Simulation summary

## antifluorite magnesium stannide (Fm-3m, no. 225)
HSEsol results
remark: of the electrons alone, at long wavelengths
optical refractive index: 3.92
Δn: 0.000
experiment: refractive index = 3.94

## orthorhombic dysprosium orthoferrite, with r2SCAN cell and atomic positions
HSE06 hybrid DFT results
remark: on the structure from r²SCAN, of the electrons alone, at long wavelengths
optical refractive index: 2.23
Δn: 0.0512
experiment: size of the birefringence = 0.034 (orthorhombic perovskite, at 633 nm)

## dolomite CaMg(CO3)2 (R-3)
DFT (PBEsol) results
remark: of the electrons alone, at long wavelengths
optical refractive index: 1.68
Δn: 0.189
experiment: refractive index = 1.6 (dolomite, powder, at 589 nm, average over orientations), size of the birefringence = 0.18 (dolomite, single crystal)

## rock-salt lead telluride
revPBE results
remark: of the electrons alone, at long wavelengths
optical refractive index: 4.96
Δn: 0.000
experiment: refractive index = 5.5 (infrared)

## cubic perovskite lithium barium fluoride, cell and ions relaxed in r2SCAN+rVV10
r2SCAN meta-GGA results
remark: of the electrons alone, at long wavelengths
optical refractive index: 1.59
Δn: 0.000
experiment: refractive index = 1.544 (at 632.8 nm)

## α-germanium monosulfide
B3LYP results
remark: of the electrons alone, at long wavelengths
optical refractive index: 2.44
Δn: 0.546
experiment: refractive index = 3.267 (at 589 nm)

## double perovskite strontium yttrium tantalate
DFT-LDA results
remark: of the electrons alone, at long wavelengths
optical refractive index: 2.11
Δn: 0.0132

## weissbergite (TlSbS2) (P-1)
r²SCAN+D3 results
remark: of the electrons alone, at long wavelengths
optical refractive index: 3.01
Δn: 0.591

## α-germanium selenide (Pnma, no. 62)
HSEsol results
remark: of the electrons alone, at long wavelengths
optical refractive index: 3.76
Δn: 0.184
experiment: refractive index = 4.25 (at 589 nm)

## europium(II) tungstate (EuWO4) (I41/a, no. 88)
HSE06 hybrid DFT results
remark: of the electrons alone, at long wavelengths
optical refractive index: 1.92
Δn: 0.0145

## chalcopyrite copper gallium sulfide, with r2SCAN cell and atomic positions
DFT (PBEsol) results
remark: on the structure from r²SCAN, of the electrons alone, at long wavelengths
optical refractive index: 2.95
Δn: 0.00327
experiment: refractive index = 2.67 (chalcopyrite), size of the birefringence = 0.0057 (ne < no)

## strontium yttrium niobate (Sr2YNbO6) (P21/c, no. 14), cell and ions relaxed in r2SCAN+rVV10
r2SCAN meta-GGA results
remark: of the electrons alone, at long wavelengths
optical refractive index: 2.06
Δn: 0.0106

## CaNb2O6 (Pbcn)
r²SCANh results
remark: of the electrons alone, at long wavelengths
optical refractive index: 2.04
Δn: 0.107
experiment: refractive index = 2.08 (fersmite, at 589 nm, middle principal value, natural mineral, about 6 wt% rare-earth oxides and 2 wt% TiO2)

## cadmium chromium sulfide thiospinel
RPBE results
remark: of the electrons alone, at long wavelengths
optical refractive index: 3.12
Δn: 0.000
experiment: refractive index = 2.97 (polycrystal, at 1500 nm, hot-pressed)

## CaWO4 (I41/a)
r2SCAN meta-GGA results
remark: of the electrons alone, at long wavelengths
optical refractive index: 1.90
Δn: 0.0111
experiment: refractive index = 1.92 (scheelite, at 589 nm, mean index), size of the birefringence = 0.016 (scheelite, at 589 nm, natural)

## boron carbide (B4C) (Cm, no. 8)
PBE0 results
remark: of the electrons alone, at long wavelengths
optical refractive index: 2.53
Δn: 0.0315
experiment: B4C (R-3m): refractive index = 3.19 (at 18500 nm)

## lithium hydride (LiH) (Fm-3m, no. 225)
DFT-LDA results
remark: of the electrons alone, at long wavelengths
optical refractive index: 2.23
Δn: 0.000
experiment: refractive index = 1.9847 (at 589.2 nm, 298 K, prism refraction)

## BaGd2ZnO5 (Pnma, no. 62)
DFT (PBEsol) results
remark: of the electrons alone, at long wavelengths
optical refractive index: 2.22
Δn: 0.0326

## Ba3NiSb2O9 (P63mc)
PBE+D3 results
remark: of the electrons alone, at long wavelengths
optical refractive index: 2.46
Δn: 0.0534

## KTP-type thallium titanyl phosphate
PBE0 results
remark: of the electrons alone, at long wavelengths
optical refractive index: 1.96
Δn: 0.0556

## BaGa2Si2O8 (C2/c, no. 15)
DFT (PBE) results
remark: of the electrons alone, at long wavelengths
optical refractive index: 1.69
Δn: 0.0138

## rock-salt SrO (Fm-3m)
HSE06 hybrid DFT results
remark: of the electrons alone, at long wavelengths
optical refractive index: 1.83
Δn: 0.000
experiment: refractive index = 1.87 (rock-salt, at 589 nm)

## magnesium ferrite (MgFe2O4) (Imma, no. 74)
PBE+U results
remark: of the electrons alone, at long wavelengths
optical refractive index: 2.45
Δn: 0.105
experiment: MgFe2O4 (spinel, Fd-3m): refractive index = 2.35 (at 589 nm)

## ferroelectric lithium niobate
revPBE+D3 results
remark: of the electrons alone, at long wavelengths
optical refractive index: 2.30
Δn: 0.0598
experiment: refractive index = 2.29 (at 600 nm), size of the birefringence = 0.086 (single crystal, at 633 nm)